First-principles data

We ran HISS+SOC on Ga4NP2Bi (Pmm2) and found that its calculated band gap is 0.0 eV. When ordered In0.6Al0.4As0.2Sb0.8 (R3m) is calculated with DFT-PBEsol, the volume is 31 Å³/atom. When ordered In0.5Ga0.25Al0.25P (Pm) is calculated with DFT-HSE06 (remark: without LO-TO splitting), the highest zone-center phonon frequency is 424 cm-1. We ran MACE-MPA-0 (machine-learned potential) on YNiB2 (Amm2) (6 GPa) (remark: without LO-TO splitting) and found that its highest zone-center phonon frequency is 945 cm-1. When BaLaZn2Si2 (P-3m1) is calculated with DFT-HSE06, the formation energy is -0.6 eV/atom. When unstrained TaAl3 (I4/mmm) is measured, the volume is 15.75 Å³/atom (293 K, diffraction). We ran EAM (force field) on D022 TaAl3 (+2% (001) biaxial strain) and found that its volume is 17 Å³/atom. We ran DFT-PBEsol on Ag3TlBi2O6 (C2/m) and found that its hole mass (harmonic mean over directions) is 1.563 m_e and its highest zone-centre vibration of the computed cell is 541.7 cm⁻¹. We ran DFT (LDA) on TaTiW2 (Imm2) and found that its density of states within about 0.2 eV of the Fermi level is 0.922 states/eV per atom and its mean Fermi velocity is 4.179 10⁵ m/s. We ran DFT (LDA) on BaCu2O3 (Cmmm) (remark: without LO-TO splitting) and found that its highest zone-center phonon frequency is 638 cm-1. When KBrF6 (R-3m) is calculated with DFT (LDA), the formation energy is -2.0 eV/atom. We ran DFT-r2SCAN on Sr2PtNi3 (R-3m) (on the lattice of Sr2PtPd3) and found that its density of states within about 0.2 eV of the Fermi level is 0.919 states/eV per atom. We ran HSE06+D3(BJ) on 3R-NbSe2 (+1% (0001) biaxial strain) and found that its density of states within about 0.2 eV of the Fermi level is 0.700 states/eV per atom, its mean Fermi velocity is 3.281 10⁵ m/s, its energy relative to the unstrained cell is 2.928 meV/atom and its mean in-plane stress, positive in tension is 2.189 GPa.